Calculated properties

formula	space group	system	theory	remark	result	measured
Ti₂LaKO₆	Amm2	substitutional P on the O site (P_O) (site 3 of 3), 1/18 substitution	PBE	-	unit-cell parameter a 8.754 Å; b 5.551 Å; c lattice constant 5.571 Å; ⟨dNN⟩ (dopant site, 2-fold coordination) 2.432 Å; change in cell volume per atom 10.07 %	-
CsRbBa2I6	Pmn21	-	PBEsol	-	average distance d_avg from Rb to the 8 nearest atoms 3.820 Å	-
Al3GaN4	Pm-3m	O substituting for N (next to 6 Al), 1 in 16	PBEsol	doubtful	total spin moment per cell 0.343 μ_B; largest local magnetic moment (spin contribution) 0.050 μ_B	-
SnTiSe₄	P2/m	isolated sheet, 1L nanosheet	PBE	doubtful: it includes the strain energy of another functional's geometry	heat of formation -0.7 eV per atom	-
In2Ga2AlSb5	Cm	Hg substituting for In (site 2 of 2), 1 in 6	LDA	doubtful: it includes the strain energy of another functional's geometry	substitution energy 0.7 eV	-
NiPdGeSi	P2₁	(001) surface, slab thickness = 11.1 Å	r²SCAN	-	surface energy 1.0 J/m²	-
NiPd₂RuGe₂	P4̄m2	(001) surface, slab thickness = 13.0 Å	PBEsol	doubtful: it includes the strain energy of another functional's geometry	surface energy 1.4 J/m²	-
calcium molybdate (CaMoO₄)	I4₁/a	substitutional Ta on the Mo site (Ta_Mo), Ta doping level: 25%	PBE	-	calculated max. energy gap near EF 3.219 eV; calculated ε(lowest unoccupied) − ε(highest occupied) 0.000 eV	undoped CaMoO4 (I41/a): band gap = 4.76 eV (single crystal, optical absorption edge)
β-TaNO	P2₁/c	(001) surface, slab thickness = 5.1 Å	LDA	-	ionization potential 7.2 eV	-
anatase-type tin dioxide	-	(100) surface, slab thickness = 8.0 Å	r²SCAN	-	electron affinity χ 5.0 eV	SnO2 (rutile, P42/mnm): electron affinity = 4.5 eV (approximate, from conduction band minimum versus vacuum)
InAl₂Cu₃O₆	C2/m	-	PBE+D3	-	conduction-band effective mass 0.60 m_e	-
wurtzite boron nitride	-	neutral interstitial Li atom (Liᵢ), 36-atom supercell at +1.5% (0001) epitaxial strain	PBEsol	-	calculated max. energy gap near EF 4.721 eV; calculated ε(lowest unoccupied) − ε(highest occupied) 0.000 eV	undoped BN (phase not stated): band gap = 6.4 eV (300 K, indirect)